First-principles data

We ran GLLB-SC on InGaS3 (C2/m, no. 12) (+0.5% biaxial strain in the (001) plane) and found that its calculated band-gap energy is 1.92 eV. In experiments on unstrained InGaS3 (P61), the band gap is 2.73 eV (imaging spectroscopic ellipsometry).

We ran SCAN on SrPbHf2O6 (P4/mmm, no. 123) and found that its calculated band-gap energy is 3.59 eV.

We ran PBE0@PBE on KLiH2O2 (P-4m2, no. 115) and found that its calculated band-gap energy is 5.95 eV.

We ran DFT (PBEsol) on CoNi3Si8 (Pm-3m, no. 221) and found that its calculated band-gap energy is 0.00 eV.

When Pb2FeNbO6 (Pmm2) (spins alternating (001) planes) is calculated with B3LYP (remark: doubtful: the step to a band edge, which was taken from another method's bands, may not hold here), the calculated band-gap energy is 2.21 eV. When PbFe0.5Nb0.5O3 (perovskite, Cm) is measured, the band gap is 2.55 eV (powder, UV-Vis spectroscopy).

We ran DFT (LDA) on Hf2TaNbN4 (P-6m2) and found that its calculated band-gap energy is 0.00 eV.

When HfGa (P-6m2, no. 187) is calculated with LAK, the calculated band-gap energy is 0.00 eV.

When Nb2BAs (P63/mmc, no. 194) is calculated with TPSS, the calculated band-gap energy is 0.00 eV.

When CdZn5S6 (R3m, no. 160) (+2% uniaxial strain along [0001]) is calculated with LAK, the calculated band-gap energy is 2.52 eV.

When Zn5S2Se2Te (I-4m2, no. 119) (+1% uniaxial strain along [001]) is calculated with DFT (LDA), the calculated band-gap energy is 1.04 eV.

We ran DFT (PBE) on Ta5MoN6 (P-6m2, no. 187) (+2.4% biaxial strain in the (0001) plane) and found that its calculated band-gap energy is 0.00 eV.

We ran HSE06@PBE on In2AlSb3 (Imm2, no. 44) and found that its calculated band-gap energy is 0.88 eV.

When ordered Ge2.5Si0.5N4 (I-4, no. 82) is calculated with PBE0@PBE, the calculated band-gap energy is 4.46 eV.

We ran DFT (PBEsol) on MnFeNi2 (P4/mmm, no. 123) (-1% biaxial strain in the (001) plane) and found that its calculated band-gap energy is 0.00 eV.

When Al4Te2SeS (P3m1, no. 156) (at 4 GPa) is calculated with GW (G₀W₀@PBEsol), the calculated band-gap energy is 1.19 eV.

We ran DFT (PBE) on cesium platinide (P63/mmc, no. 194) and found that its calculated band-gap energy is 1.86 eV.

When GeSi5N8 (Pm) (-3% biaxial strain in the (001) plane) is calculated with HSE06@PBE, the calculated band-gap energy is 5.66 eV.

We ran DFT (LDA) on Cu3Ti-type Cu3Sn (+1.5% biaxial strain in the (001) plane) and found that its calculated band-gap energy is 0.00 eV. In the lab, unstrained Cu3Sn (phase not stated) shows a band gap of 0 eV (a metal, no gap).

We ran HSE03 on InCrO3 (Pna21, no. 33) (+2.4% biaxial strain in the (100) plane) and found that its calculated band-gap energy is 2.67 eV.

When SnSiC2 (P-4m2) (on the lattice of GeSiC2) is calculated with DFT (PBEsol), the calculated band-gap energy is 0.99 eV.

When Pb2SeTe (R-3m) is calculated with PBE0@PBE, the calculated band-gap energy is 1.28 eV. In experiments on PbSe0.5Te0.5 (alloy, Fm-3m), the band gap is 0.3 eV (300 K, optical gap).

When WVS4 (P-6m2, no. 187) (-2% biaxial strain in the (0001) plane) is calculated with DFT (PBE), the calculated band-gap energy is 0.00 eV.

When barium monosilicide (Cmcm, no. 63) is calculated with AM05, the calculated band-gap energy is 0.00 eV.

We ran DFT (PBE) on Zr4H5 (P-42m, no. 111) and found that its calculated band-gap energy is 0.00 eV.